Computed values

Within r²SCAN, Ag8Co [I4/mmm] (remark: not the ground state) is found to have a single-crystal elastic constant C13 of 95.79 GPa, a single-crystal elastic constant C33 of 128.1 GPa, a single-crystal elastic constant C44 of 48.02 GPa, a maximum local spin moment of 2.034 μ_B, a VRH Poisson's ratio of 0.361 and a longitudinal sound speed in the polycrystalline material of 3.852 km/s. SrEu4Mg [P4/mmm] (on the lattice of SrCa4Mg) was studied in r²SCAN, where its Voigt–Reuss–Hill shear modulus equals 9.04 GPa, its VRH Young's modulus equals 22.79 GPa, its single-crystal elastic constant C11 equals 28.57 GPa, its single-crystal elastic constant C12 equals 4.09 GPa, its single-crystal elastic constant C13 equals 13.85 GPa and its single-crystal elastic constant C33 equals 22.90 GPa. CoHfSi [R$\bar{3}$m] was studied in HSE06, where its formation energy from the elements equals -0.20 eV per atom. Within PBEsol, Co$_4$IrTi [F$\bar{4}$3m] (+2.4% strain along [001], no Poisson relaxation) is found to have a computed band gap E$_g$ of 0.00 eV. Within r²SCAN, CuGe$_2$Mg$_4$Pd [P$\bar{6}$m2] (+2% strain along [1$\bar{1}$00], no Poisson relaxation) is found to have a DOS near E$_F$ (about ±0.2 eV) of 0.331 states/eV per atom, an E$_{strained}$ − E$_{unstrained}$ of 2.386 meV/atom and a uniaxial stress (tension positive) of 2.331 GPa. chalcopyrite zinc silicon phosphide [I$\bar{4}$2d] (+1.6% (001) biaxial strain, out-of-plane dimension fixed) was studied in PBEsol, where its computed band gap E$_g$ equals 1.13 eV. Measurements on unstrained ZnSiP2 (chalcopyrite, I-42d) find a band gap of 2.1 eV. Within PET-OMAD-S (machine-learned potential), As$_2$CaGe [I$\bar{4}$2d] (0.5 GPa) is found to have a single-crystal elastic constant C11 of 116.7 GPa, a single-crystal elastic constant C12 of 46.53 GPa, a single-crystal elastic constant C13 of 33.11 GPa, a single-crystal elastic constant C33 of 35.45 GPa and a single-crystal elastic constant C44 of 10.21 GPa. B2ClBr5 [Pm] was studied in r²SCAN, where its computed band gap E$_g$ equals 4.28 eV. InMnRh$_2$ [P4/mmm] ((001)-plane biaxial strain: -1%) was studied in SevenNet-0 (machine-learned potential), where its minimum optical phonon frequency ω$_{min}$ at the Γ point (imaginary modes negative) equals 111.5 1/cm. Within HSE06, scheelite-type yttrium orthovanadate (3 GPa) is found to have an a-axis length of 4.992 Å, a c lattice constant of 11.11 Å, a crystal density of 4.891 g/cm^3, a ⟨d$_{NN}$⟩ of 1.814 Å, a shortest O–neighbor distance in the first coordination shell of 1.709 Å and a distance from O to its farthest first-shell neighbor of 1.709 Å. In experiments on YVO4 (I41/a) at ambient pressure, a = 5.04, c = 11.24 Å (powder, X-ray diffraction). In experiments on YVO4 (I41/amd) at ambient pressure, the density is 4.23 g/cm³ (single crystal, 300 K). GeIBr2 [C2/m] (at 2 GPa) was studied in evGW0@r²SCAN, where its computed E$_g$^dir equals 4.596 eV. Co$_6$IrNi$_5$ [Cmmm] was studied in N12, where its DOS near E$_F$ (about ±0.4 eV) equals 1.296 states/eV per atom, its spin polarisation near the Fermi level equals -53.00 % and its maximum local spin moment equals 1.636 μ_B. Within HISS, AgAl$_6$CoRu$_2$ [Amm2] is found to have a DOS near E$_F$ (about ±0.2 eV) of 0.242 states/eV per atom. Within HSE06, AgBaScSe$_3$ [P2$_1$/m] ((001)-plane biaxial strain: +1.6%) is found to have a computed band gap E$_g$ of 1.58 eV. Ru4CoNi3 [Imm2] was studied in vdW-DF, where its computed band gap E$_g$ equals 0.00 eV. wurtzite-derived N$_3$PZn$_2$ (under uniaxial strain of -2.4% in the [100] direction) was studied in DD-r²SCANH, where its computed band gap E$_g$ equals 4.67 eV. Measurements on unstrained N3PZn2 (Cmc21) find a band gap of 4.2 eV (powder, N K-edge X-ray emission and absorption spectroscopy). Within r²SCAN+D4, C$_7$H$_4$Cl$_2$O [P2$_1$] ((001)-plane biaxial strain: +1.5%) (remark: doubtful) is found to have a hole effective mass m$_h$* harmonically averaged over directions of 3.233 m0. Na3NbO8 [I-42m] was studied in evGW@r²SCAN, where its computed band gap E$_g$ equals 7.14 eV. Cd₂HgSnTe₄ [P1] was studied in PET-OMat-S (machine-learned potential), where its formation energy from the elements equals -0.29 eV per atom. Within MACE-MPA-0 (machine-learned potential), In7P4As3 [R3m] is found to have an atomic volume of 27.9 A^3/atom. Within LDA, CuGaNi$_2$ [P4/mmm] (remark: doubtful) is found to have a mean carrier speed at the Fermi energy of 3.898 10⁵ m/s. Within PBEsol+SOC, La2TeS [R-3m] is found to have a DOS near E$_F$ (about ±0.2 eV) of 0.391 states/eV per atom. Within SevenNet-0 (machine-learned potential), Ba$_4$Ge$_3$O$_{10}$ [I4/mmm] is found to have a Voigt–Reuss–Hill shear modulus of 60.77 GPa, a VRH Young's modulus of 153.9 GPa, a single-crystal elastic constant C11 of 177.0 GPa, a single-crystal elastic constant C12 of 77.27 GPa, a single-crystal elastic constant C13 of 76.51 GPa and a single-crystal elastic constant C33 of 172.0 GPa. Ba$_3$O$_9$Ti$_2$Zr [Pmm2] (+3% (010) biaxial strain, out-of-plane dimension fixed) was studied in PBEsol, where its computed band gap E$_g$ equals 2.09 eV. Within MACE-MPA-0 (machine-learned potential), Ag$_2$SrTe$_2$ [P$\bar{3}$m1] (remark: doubtful: the cell is unstable against strain in DFT) is found to have a single-crystal elastic constant C11 of 50.01 GPa, a single-crystal elastic constant C12 of 32.86 GPa, a single-crystal elastic constant C13 of 23.76 GPa, a single-crystal elastic constant C33 of 55.67 GPa and a single-crystal elastic constant C44 of -16.88 GPa. Co$_3$Pd$_2$ [P$\bar{3}$m1] was studied in PBEsol, where its net magnetization equals 1.07 μB per atom. Within r²SCAN+D3(BJ)+SOC, C$_{26}$H$_{16}$Te$_2$ [P2$_1$/c] (remark: doubtful: it includes the strain energy of another functional's geometry) is found to have a formation energy from the elements of 0.03 eV per atom. Within PBEsol, Ga$_2$Ir$_2$Mg [P4/mbm] is found to have a formation energy from the elements of -0.46 eV per atom. Al$_6$Ru$_5$ [Immm] was studied in PBEsol, where its atomic volume equals 14.1 A^3/atom. Within LDA, MnRh$_2$Si [Fm$\bar{3}$m] is found to have a computed band gap E$_g$ of 0.00 eV. S$_2$Se$_4$Sn$_3$ [P3m1] was studied in MACE-MPA-0+D3(BJ) (machine-learned potential), where its minimum optical phonon frequency ω$_{min}$ at the Γ point (imaginary modes negative) equals 18.45 1/cm. CoNi$_3$Pd [Imm2] (under uniaxial strain of +1.2% in the [001] direction) was studied in PBEsol, where its DOS near E$_F$ (about ±0.2 eV) equals 1.375 states/eV per atom, its spin polarisation near the Fermi level equals -76.57 %, its maximum local spin moment equals 1.804 μ_B, its E$_{strained}$ − E$_{unstrained}$ equals 1.067 meV/atom and its uniaxial stress (tension positive) equals 2.482 GPa.